Compound, Space group, Case, Theory, Remark, Result, experiment
LiNbO3, Cmcm, -, PET-OMAD-S (machine-learned potential), -, isotropic shear modulus μ (Hill approximation) 25.69 GPa; VRH-averaged elastic modulus E 68.99 GPa; E − E(R3c) 145.4 meV atom⁻¹; VRH Poisson's ratio 0.343; polycrystalline longitudinal elastic wave velocity vl 5.495 km/s; aggregate shear-wave velocity VS 2.687 km/s, "LiNbO3 (R3c): shear modulus 68 GPa, Young's modulus 170 GPa, Poisson's ratio 0.25, longitudinal speed of sound 6570 m/s; LiNbO3 (trigonal, R3c): transverse speed of sound 3.777 km/s (single crystal, 293 K, Hill average of single-crystal constants, adiabatic, resonance)"
trigonal titanium niobium vanadium nitride TiNbVN3, "P3m1, No. 156", "ε_biax = +1.6% in the (11-20) plane, all other strains zero", DFT-PBE, -, average nearest-neighbor distance 2.153 Å; minimum first-shell distance around Ti 2.181 Å; first-shell Ti bond distance (max.) 2.192 Å, -
Pd (palladium), -, -, DFT-PBE, -, DOS within ~0.2 eV of EF 2.257 states/eV per atom; average vF 2.734 10⁵ m/s; isotropic shear modulus μ (Hill approximation) 45.23 GPa; VRH-averaged elastic modulus E 124.5 GPa; C11 200.9 GPa; C12 150.5 GPa, "shear modulus 43.6 GPa (fcc, 298 K, annealed), Young's modulus 123 GPa (polycrystal, conventional grain size), C11 226.1 GPa (single crystal, 300 K), C12 176 GPa (cubic, single crystal, 298 K, adiabatic)"
monoclinic ordered PtPdGe0.5Si1.5, "Pm, No. 6", -1.5% [010] uniaxial strain, SevenNet-l3i5 (machine-learned potential), -, energy relative to the unstrained structure 0.613 meV atom⁻¹; uniaxial stress (tension positive) -0.821 GPa, -
Fe2Pt3Ni3, P-4m2, -, LDA (VWN), -, magnetic moment per atom 1.13 μB per atom, -
trigonal ordered AlAs0.5Sb0.5, "P3m1, No. 156", -, DFT-PBE, doubtful: the gap is so narrow that the bands may be inverted, electron band mass 0.09 m_0, -
rhombohedral Mg2TiSiO6, "R3, No. 146", +1% [0001] uniaxial strain, DFT (LDA), -, calculated lowest direct bandgap 3.544 eV, -
monoclinic GaB3N2As2, "Cm, No. 8", -, r2SCAN+D3(BJ), -, calculated E_gap 0.00 eV, -
orthorhombic CdSb (cadmium antimonide), "Pbca, No. 61", +1.5% equibiaxial strain in (001), MACE-MPA-0+D3(BJ) (machine-learned potential), -, cell volume per atom 29.2 Å^3/atom, unstrained CdSb (Pbca): volume 28.46 Å³/atom (diffraction)
Nb2CAs MAX phase, P63/mmc, +2.4% biaxial strain in the (0001) plane, DFT-PBEsol, -, DOS within ~0.2 eV of EF 0.326 states/eV per atom; energy relative to the unstrained structure 15.88 meV atom⁻¹; avg. in-plane stress (+ = tension) 7.781 GPa, -
orthorhombic ordered SnS0.8Se0.2, "Immm, No. 71", -2% equibiaxial strain in (001), DFT-PBE, -, cell volume per atom 24.9 Å^3/atom, -
SbBN2, P-3m1, -, rev-vdW-DF2, -, bulk modulus K 69 GPa, -
spinel cadmium gallate, -, "ε_biax = +1% in the (001) plane, all other strains zero", HSE06@PBE, -, calculated E_gap 3.15 eV, "unstrained CdGa2O4 (Fd-3m): band gap 3.5 eV (powder, diffuse reflectance)"
orthorhombic Nb-Mo-Ni-Al compound Nb3Mo3NiAl, "Pmm2, No. 25", -, PET-OMat-S (machine-learned potential), without LO-TO splitting, maximum zone-center phonon frequency (no LO-TO splitting) 337 cm-1, -
GeSiO4, P21, -, PBE0, -, calculated E_gap 6.68 eV, -
LiBiBr4, R-3m, -, PET-MAD-S 1.6+D3(BJ) (machine-learned potential), -, wavenumber of the lowest-lying optical phonon at the Brillouin zone centre (negative if imaginary) 13.05 cm-1, -
monoclinic aluminum zirconium tantalum carbide AlZrTaC3, "C2/m, No. 12", -, PW91, -, heat of formation -0.41 eV/atom, -
monoclinic ordered HfTa1.5Nb0.5C3, "Pm, No. 6", -, MACE-MPA-0 (machine-learned potential), -, wavenumber of the lowest-lying optical phonon at the Brillouin zone centre (negative if imaginary) 101.4 cm-1, -
rhombohedral ordered PbZr0.5Hf0.5O3, "R3m, No. 160", "uniaxial [0001] strain of +1.6%, laterally clamped", DFT-PBE, doubtful, harmonic average of the effective mass of holes over crystal directions 1.032 m_0, -
tetragonal strontium hafnium tin oxide Sr2HfSnO6, "P4/mmm, No. 123", -, DFT-PBE, -, cell volume per atom 14.0 Å^3/atom, -
trigonal VMoS3Se, "P3m1, No. 156", -, PET-OMat-S (machine-learned potential), doubtful: it includes the strain energy of another functional's geometry, heat of formation -0.82 eV/atom, -
tetragonal cobalt platinum silicide CoPtSi2, "P4mm, No. 99", -, DFT (r2SCAN), doubtful, DOS within ~0.2 eV of EF 0.449 states/eV per atom, -
Tl3VSe4, I-43m, -, DFT-PBE, -, electron band mass 1.50 m_0, -
hexagonal BiP (bismuth phosphide), "P-6m2, No. 187", -, PBE+D3(BJ), -, heat of formation 0.23 eV/atom, -